Computed values

PBEsol run on Cu₃Sb₂ (Pnma) finished: ρ = 8.31 g/cm³, total density of states (TDOS) at E_F = 0.32 per eV per atom
r2SCAN run on Mn₂FeCo (P4mm) finished: net magnetic moment μ = 0.69 μB per atom
r2SCAN+rVV10 run on cobalt dibromide (2 1 1) (Pnnm) finished: surface energy = 0.26 J m-2
vdW-DF3-opt2 run on Sb₂Te₂S (Pnma) finished: ρ = 5.70 g/cm³, energy above the lowest-energy combination of other phases = 57 meV per atom
r2SCAN run on BaAl₂O₃(TeO₃) (P2₁2₁2₁) finished: net magnetic moment μ = 0.00 μB per atom
HSE06 run on MnFe₂F₈ (Cmmm) finished: calculated minimum direct band gap = 2.62 eV, ρ = 3.53 g/cm³, energy above the lowest-energy combination of other phases = 18 meV per atom
r2SCAN+rVV10 run on La₂FeTe₄ (C2) finished: mean atomic volume = 31.6 Å^3/atom
HSE06 run on Al2GeO5 (Pmmn) finished: mean atomic volume = 9.7 Å^3/atom
r2SCAN run on SrCoMoN₃ (P2₁/c) finished: ρ = 5.41 g/cm³, energy above the lowest-energy combination of other phases = 106 meV per atom, cohesive energy (E_coh) = 4.98 eV per atom
G0W0@HSE06 with spin-orbit coupling run on hexagonal Bi₂Ge₂Te₅, start: HSE06 finished: E_inv (G0W0, negative for inverted bands) = -1.01 eV
r2SCAN run on VMoCoAgZnSi (P1) finished: ρ = 8.41 g/cm³, energy above the lowest-energy combination of other phases = 98 meV per atom, cohesive energy (E_coh) = 4.23 eV per atom, total density of states (TDOS) at E_F = 0.49 per eV per atom
r2SCAN run on SrMg2O3 (Pmmn) finished: E_f = -2.88 eV per atom
GW (G0W0@r2SCAN) run on Sr₂Ga₂SiO₇ (P2₁) finished: calculated band gap E_g = 6.35 eV
r2SCANh run on B-site ordered inverse spinel diiron nickel tetraoxide (P4₁22) finished: largest local moment = 3.93 μ_B, magnetization = 0.33 T, FM stabilisation energy against the most favourable competing order = -225 meV per magnetic atom; vs expt.: NiFe2O4 (Fd-3m): saturation magnetisation = 0.335 T; NiFe2O4 (inverse spinel, Fd-3m): ordered moment = 4.73 μB (for Fe, octahedral B site, neutron diffraction)
r2SCAN+U run on iron(III) phosphate (P1̄) finished: ρ = 3.21 g/cm³, energy above the lowest-energy combination of other phases = -25 meV per atom; vs expt.: FePO4 (α, trigonal, P3121): density = 3.02 g/cm³
r2SCAN run on Th₄CoPd₁₄In (0 0 1) (C2/m) finished: workfunction = 4.12 eV
r2SCAN run on Sc₄Si₃ (P2₁/c) finished: E_f = -0.80 eV per atom
r2SCAN run on CuZn₃O₃ (P3m1) finished: mean atomic volume = 12.2 Å^3/atom
AFQMC on cohesion (against r2SCAN) run on ZrNbO₃N (P2₁) finished: change in cohesive energy on going from DFT to auxiliary-field QMC = 0.15 eV per atom
r2SCAN+rVV10 run on BiMnInTe₄ (P3m1) finished: ρ = 6.32 g/cm³, cohesive energy (E_coh) = 3.06 eV per atom
r2SCAN run on Fe5Co3Ni2 (P4/mmm), (110) surface finished: surface energy = 2.23 J m-2
r2SCAN run on Ti2WCo9 (P-3m1) finished: G = 87 GPa, Young's modulus (Y) = 232 GPa
r2SCAN run on YScAl₂O₆ (Pmc2₁) finished: bulk elastic modulus = 220 GPa
r2SCAN+U run on Fe₈Ti₃O₁₈ (C2/m) finished: ρ = 4.13 g/cm³, energy above the lowest-energy combination of other phases = 59 meV per atom
r2SCAN run on NaCl-type magnesium selenide finished: bulk elastic modulus = 66 GPa; vs expt.: bulk modulus = 62.8 GPa (powder, energy-dispersive X-ray diffraction under pressure)
r2SCAN+rVV10 run on Mn₄SnTe₂ (I4/mmm) finished: E_f = -0.28 eV per atom
r2SCAN run on V₁₂Al₃C₈ (P6₃/mcm) finished: E_f = -0.64 eV per atom
r2SCAN run on GaV₄S₈ (F4̄3m) finished: mean atomic volume = 17.6 Å^3/atom; vs expt.: volume = 17.34 Å³/atom (diffraction)
r2SCAN run on Sr₂TiSiO₆ (P1̄) finished: E_f = -3.28 eV per atom
r2SCAN+rVV10 run on BaMgP₂ (1 1 1) (Pnma) finished: surface energy = 0.80 J m-2
r2SCAN+rVV10 run on Be₂(BO₃)(NO₃) (C2) finished: mean atomic volume = 10.1 Å^3/atom
r2SCAN+U run on YMnBO5 (P-1) finished: ρ = 5.01 g/cm³